DFT results

When Sr3CaN2Cl2 [R-3m] is calculated with HSE06, the calculated band gap is 2.35 eV.

When Ta2Nb2GeSi [P4mm, no. 99] is calculated with PBEsol, the mean atomic volume is 16.4 Å³ per atom.

We ran HSE06 on MgSnBr6 [R-3, no. 148] and found that its calculated minimum direct band gap is 2.286 eV.

We ran PBEsol on Zr2TaSi6 [C222, no. 21] and found that its DOS within ~0.2 eV of EF is 0.282 states/eV per atom, its VRH shear modulus G is 123.6 GPa, its aggregate Young's modulus Y (VRH) is 294.6 GPa, its Poisson's ratio (Voigt–Reuss–Hill average) is 0.192, its aggregate compressional wave velocity VP is 7.158 km/s and its aggregate shear-wave velocity VS is 4.421 km/s.

When InGaAsP [P-4m2, no. 115] (+1.5% strain applied along the [001] axis) is calculated with r²SCAN-L, the mean atomic volume is 24.4 Å³ per atom.

When CaRhGe3 [I4mm, no. 107] is calculated with BEEF-vdW, the mean atomic volume is 20.2 Å³ per atom.

We ran r²SCAN on Cu3Sc [I4/mmm] and found that its ρ is 7.049 g/cc, its ⟨dNN⟩ is 2.675 Å, its a is 3.886 Å, its c-axis lattice parameter is 7.352 Å and its mean distance between the scandium site and the 12 closest atoms is 2.699 Å.

We ran HSE06 on Li3CeBi2 [P-3m1, no. 164] and found that its calculated band gap is 0.27 eV.

We ran Stillinger-Weber (force field) on Hg3SeTe2 [I-4m2, no. 119] and found that its mean atomic volume is 31.8 Å³ per atom.

We ran HSE06 on MgTiIrAl [F-43m, no. 216] and found that its calculated band gap is 1.61 eV.

We ran PET-OMat-S (machine-learned potential) on Cs2PuCl6 [P-3m1] (+0.8% biaxial strain in the (11-20) plane) and found that its mean atomic volume is 35.7 Å³ per atom. In experiments on unstrained Cs2PuCl6 (P-3m1), the volume is 32.26 Å³/atom (diffraction).

We ran r²SCAN on Pb3ZnSe4 [P4/mmm, no. 123] and found that its lowest optical phonon frequency at Γ (imaginary shown as negative) is -122.1 cm^-1.

When BeHg6Se5Te2 [R3m] is calculated with SevenNet-l3i5 (machine-learned potential), the mean atomic volume is 30.6 Å³ per atom.

When TaRu2 [P-6m2, no. 187] is calculated with HSE06, the E_f is 0.04 eV per atom.

We ran optB88-vdW on Ti4WRu [P4/mmm, no. 123] and found that its DOS within ~0.2 eV of EF is 1.485 states/eV per atom.

We ran GFN1-xTB (tight binding) on GeCSi6 [Pm, no. 6] and found that its DOS within ~0.4 eV of EF is 0.125 states/eV per atom, its maximum zone-centre phonon frequency ω_max of the modelled cell is 578.7 cm^-1 and its enthalpy of mixing ΔH_mix from the P2/m end members GeSi3 and CSi3 is 13.94 meV atom⁻¹.

When Ga3AlP3Sb [R3m, no. 160] is calculated with r²SCAN+D3(BJ) (remark: doubtful: the gap is so narrow that the bands may be inverted), the electron effective mass is 0.20 m0.

We ran HISS on La2CCl2 [P-3m1, no. 164] and found that its calculated band gap is 1.40 eV.

We ran HLE16 on CsK3Cl4 [Cmmm, no. 65] and found that its ⟨ε∞⟩ is 1.973 and its zero-frequency electronic refractive index (directional average) is 1.405.

We ran LDA on AgFeSb [P4/nmm, no. 129] and found that its DOS within ~0.2 eV of EF is 0.602 states/eV per atom, its degree of spin polarisation around EF is -32.13 % and its largest atomic spin magnetic moment is 2.400 μB.

We ran HSE06 on SrMgAsBr [P4/nmm] and found that its calculated minimum direct band gap is 2.406 eV.

We ran DSH on rhombohedral Al4C3 [R-3m, no. 166] and found that its calculated minimum direct band gap is 3.072 eV.

When InAsO4 [Cmcm] is calculated with PBEsol, the hole eff. mass (directional harmonic avg.) is 1.664 m0, the VRH shear modulus G is 40.88 GPa, the aggregate Young's modulus Y (VRH) is 104.2 GPa, the Poisson's ratio (Voigt–Reuss–Hill average) is 0.275 and the aggregate compressional wave velocity VP is 4.965 km/s.

When GeO2 [Ima2, no. 46] is calculated with N12, the calculated band gap is 3.99 eV. Experimentally, GeO2 (rutile, P42/mnm) has a band gap of 4.68 eV (10 K, optical absorption).